Computed values

With PET-OMat-S+D3(BJ) (machine-learned potential), we obtain for trigonal SSe$_{3}$Sn$_{2}$ in P3m1 an average volume per atom of 24.8 Å^3/atom. With GW (G0W0 from PBE), we obtain for cubic BaZrO3 in Pm-3m (started as Pm-3m) a calculated lowest direct band-gap energy E$_{dir}$ of 4.821 eV. In the lab, it shows a smallest direct gap of 5.3 eV (cubic perovskite, Γ-Γ). Calculations on α-quartz GeO$_{2}$ in P3$_{2}$21 with LDA+U yield an average volume per atom of 12.4 Å^3/atom. As measured, it has a volume of 13.53 Å³/atom (diffraction). With HSEsol, we obtain for monoclinic Al$_{2}$GaN$_{4}$Y in Pm a calculated lowest direct band-gap energy E$_{dir}$ of 3.885 eV. Calculations on BaCaOSe in P4/mmm with DFT (PBE) yield an average volume per atom of 25.6 Å^3/atom. With DFT (PBE), we obtain for tetragonal BiNbO$_{6}$Sr$_{2}$ in P4/mmm (external pressure of 20 GPa) a N(E) within ~0.2 eV of E$_{F}$ of 0.159 states/eV per atom. Calculations on rhombohedral Pb$_{7}$S$_{4}$Se$_{3}$ in R-3m (uniaxially strained by +2.25% along [0001]) with DFT (PBE) yield a hole effective mass (harmonic mean over directions) of 0.145 m0, a strain-induced change in total energy of 2.223 meV/atom and an applied uniaxial stress (σ > 0 for tension) of 1.160 GPa. With MS2, we obtain for orthorhombic HfO$_{8}$Ti$_{2}$Zr in Cmm2 a calculated E$_{gap}$ of 2.67 eV. With PET-MAD-S 1.6+D3(BJ) (machine-learned potential), we obtain for monoclinic HfI$_{8}$Zr in P2 a ΔE$_{f}$ of -1.35 eV atom⁻¹. With PBE+U, we obtain for Ag2Mn3NbO8 in C2/m a maximum atom-resolved spin moment of 3.990 μ_B. Calculations on monoclinic AlHgO$_{8}$W$_{2}$ in C2/c with PET-MAD-S 1.6 (machine-learned potential) (remark: without LO-TO splitting) yield a top zone-centre optical mode of 850 cm-1. Calculations on ordered InGa<sub>0.5</sub>Al<sub>0.5</sub>O<sub>3</sub> in P-6m2, #187 with HSE06@PBE yield a calculated lowest direct band-gap energy E$_{dir}$ of 3.492 eV.